Computed values

GGA-PBE run on aluminum arsenide, (001)-oriented film, about 8 Å thick, with In for the outermost Al finished: WF = 4.24 eV
GGA-PBE run on Co1 F4 Ni1(010) surface (Cmmm), 6.7 Å film finished: WF = 5.99 eV
GGA-PBEsol run on Co1 Fe4(001) surface (C2/m), 10.3 Å film (remark: doubtful) finished: WF = 4.77 eV
GGA-PBEsol run on C1 Hf1 N2 Ti2(10-10) surface (P-3m1), 5.4 Å film finished: WF = 3.96 eV
GGA-PBE run on Ga1 In1 Se2, Pb substitutional on Ga (Pb_Ga) in a sheet, 1 in 9 (remark: doubtful) finished: WF = 4.48 eV
r²SCAN+rVV10 run on iron(001) surface (Fm-3m), 3.4 Å film (remark: doubtful) finished: WF = 4.91 eV [lab value: Fe (Im-3m): work function = 4.67 eV ((001) face)]
vdW-DF-C09 run on S1 Se1 Ta1 (P6_3mc), two-dimensional crystal, 2 layers (remark: doubtful) finished: WF = 5.83 eV
GGA-PBE run on Bi1 Pd1 Sb1(001) surface (P-1), 19.0 Å film finished: WF = 3.94 eV
r²SCAN run on CoAuSe4 (P21/c), (010) surface, 9.0 Å film finished: WF = 5.23 eV
r²SCAN+D4 run on Au3 K2, (100)-oriented film, about 7 Å thick finished: WF = 3.17 eV
GGA-PBE run on Co2GeSi (P21), (100) surface, 9.1 Å film finished: WF = 4.50 eV
r²SCAN run on Au2 In3 Sn1(10-11) surface (R-3m), 8.0 Å film finished: WF = 4.22 eV
LDA run on Ge1 Si1 W1, (100)-oriented film, about 8 Å thick, with Sn for the outermost Ge finished: WF = 4.79 eV
r²SCAN run on Ga2 In1 Mn3 Ni6(10-10) surface (P-3m1), 10.8 Å film finished: WF = 4.27 eV
GGA-PBE run on C1 Hf4 N3(010) surface (C2/m), 8.1 Å film finished: WF = 3.39 eV
LDA run on Co2 Cu2 Ni1(001) surface (Immm), 12.4 Å film finished: WF = 4.10 eV